First-principles data

We ran DFT (LDA) on the (11-20) surface plane of lithium borocarbide (No. 194) (8.2 Å thick) and found that its electron affinity is 3.68 eV.
We ran PBE+D3(BJ) on the V_Se^{0} defect (next to 3 Hf) in TiHfSe2Te2 (No. 156) (24-atom supercell, elemental reference states) and found that its formation energy is 3.92 eV.
When InAgRb2Br6 (No. 225) is calculated with MACE-MPA-0 (machine-learned potential) (remark: doubtful: the cell is unstable against strain in DFT), the longitudinal speed of sound in a polycrystal is 2.763 km/s, the transverse speed of sound in a polycrystal is 1.398 km/s and the elastic Debye temperature is 143.1 K.
We ran DFT-PBE on ZrCs2PAs (No. 71) and found that its lattice constant a is 5.174 Å, its lattice constant b is 5.330 Å, its lattice constant c is 15.00 Å, its density is 3.715 g/cm³, its mean distance to the nearest neighbour is 2.982 Å and its shortest distance between two atoms is 2.587 Å.
When a nanosheet of VHfSe4 (No. 12) (1-layer-thick film) is calculated with PBE+D3(BJ), the mean distance to the nearest neighbour is 2.556 Å, the height between the outermost atoms is 3.245 Å, the lattice constant a is 3.535 Å and the lattice constant b is 6.138 Å.
We ran DFT-PBE on the V_La^{0} defect in LaKC4 (No. 5) (24-atom supercell, elemental reference states) (remark: doubtful: it includes the strain energy of another functional's geometry) and found that its formation energy is 5.58 eV.
We ran DFT-r2SCAN on TaPO5 (No. 129) and found that its volume is 11.9 Å³ per atom. As measured, TaPO5 (P21/c) has a volume of 14.08 Å³/atom (diffraction).
We ran PBE+D3(BJ) on the (11-20) surface of Al2NP (P3m1) (5.2 Å film) (remark: doubtful: it includes the strain energy of another functional's geometry) and found that its surface energy is 0.99 J/m².
We ran revPBE on the (1 1 0) surface plane of MgAgAs-type PbAuY (7.1 Å thick) (remark: doubtful: it includes the strain energy of another functional's geometry) and found that its surface energy is 0.85 J/m².
We ran DFT-PBEsol on PdCo (No. 166) and found that its density of states within about 0.2 eV of the Fermi level is 1.081 states/eV per atom, its mean Fermi velocity is 3.579 10⁵ m/s, its spin polarisation near the Fermi level is -73.87 % and its largest spin moment on one atom is 1.970 μB. Measurements on PdCo (phase not stated) find an ordered moment of 1.97 μB (for Co, neutron diffraction).
When the (11-20) surface plane of AlBN2 (No. 160) (8.5 Å thick) is calculated with rSCAN, the ionization energy is 5.28 eV.
We ran optB88-vdW on MoWTe4 (No. 59) and found that its hole mass (harmonic mean over directions) is 1.254 m_e, its shear modulus (Hill average) is 23.76 GPa and its Young's modulus (Hill average) is 58.98 GPa.
When Zn2Ag4Si2S5O3 (No. 1) is calculated with DFT-r2SCAN, the electron effective mass is 0.29 electron masses.
We ran MACE-MPA-0 (machine-learned potential) on TiHfSi2 (No. 11) and found that its formation energy is -0.77 eV per atom.
We ran DFT-PBEsol on the (1 0 0) surface plane of IrPtGeSi (No. 31) (7.2 Å thick) and found that its work function is 4.89 eV.
We ran DFT-PBE on a (110)-oriented slab of CuAu (t ≈ 10 Å, outermost Au atoms replaced with Ni) and found that its calculated band gap is 0.00 eV.
We ran DFT-r2SCAN on the (001) surface of CaBi2 (Cmcm) (4.5 Å film) and found that its mean distance to the nearest neighbour is 3.078 Å, its distance between the film's outermost nuclei is 2.749 Å and its shortest distance between two atoms is 2.950 Å.
When the (0 1 0) surface plane of molybdenum diphosphide (No. 36) (16.7 Å thick) is calculated with DFT-r2SCAN, the density of states within about 0.2 eV of the Fermi level is 0.213 states/eV per atom.
We ran revPBE on the (1 1 0) surface plane of gamma''-iron mononitride (7.5 Å thick) (remark: doubtful) and found that its surface energy is 1.32 J/m².
We ran DFT-PBEsol on the Mg_Ca^{0} defect in Bi2Mg2Ca (No. 164) (30 atoms per supercell) and found that its mean outward shift of the defect site's first shell of neighbours is -0.090 Å and its largest shift of a host atom is 0.090 Å.
When the (010) surface of InGa3AlAs5 (Imm2) (6.1 Å film) is calculated with DFT-PBEsol (remark: doubtful), the work function is 4.88 eV.
We ran PBE+D3(BJ) on MoWSe4 (No. 12) and found that its formation energy is -0.62 eV per atom.
When Zn3Hg2Cd4Mg3S12 (No. 157) is calculated with DFT (LDA), the hole mass (harmonic mean over directions) is 0.385 m_e.
We ran DFT-PBE on the (11-20) surface plane of TaSiC2 (No. 186) (8.1 Å thick) and found that its mean distance to the nearest neighbour is 1.921 Å, its distance between the film's outermost nuclei is 6.691 Å and its shortest distance between two atoms is 1.814 Å.
When ZnCdMg2O4 (No. 99) is calculated with PBE0@PBE, the calculated band gap is 2.76 eV.
We ran DFT (LDA) on the (1 0 0) surface plane of PdPtGeSi (No. 31) (7.2 Å thick) and found that its work function is 4.95 eV.
We ran DFT-PBE on the (10-10) surface plane of wurtzite zinc monoxide (5.7 Å thick) and found that its electron affinity is 4.49 eV. Measurements on it find an electron affinity of 4.6 eV ((10-10) face).
We ran DFT-r2SCAN on the (0 0 1) surface plane of elemental tantalum (No. 229) (4.9 Å thick) and found that its density of states within about 0.2 eV of the Fermi level is 0.709 states/eV per atom.
We ran DFT-PBE on the (10-10) surface of AuCuSb2 (P-3m1) (3.7 Å film) (remark: doubtful: it includes the strain energy of another functional's geometry) and found that its surface energy is 0.24 J/m².
When the (10-10) surface plane of wurtzite magnesium monoxide (No. 186) (5.7 Å thick) is calculated with DFT-PBE, the electron affinity is 2.58 eV. Measurements on MgO (Fm-3m) find an electron affinity of 1 eV.
We ran DFT-PBEsol on the (0 1 0) surface plane of Pd2RhIr (No. 12) (6.8 Å thick) and found that its work function is 4.86 eV.
We ran DFT-PBE on the N_O defect (next to 1 Ga and 3 In) in indium gallium zinc oxide (No. 160) (1 out of 16) and found that its substitution energy is 5.00 eV.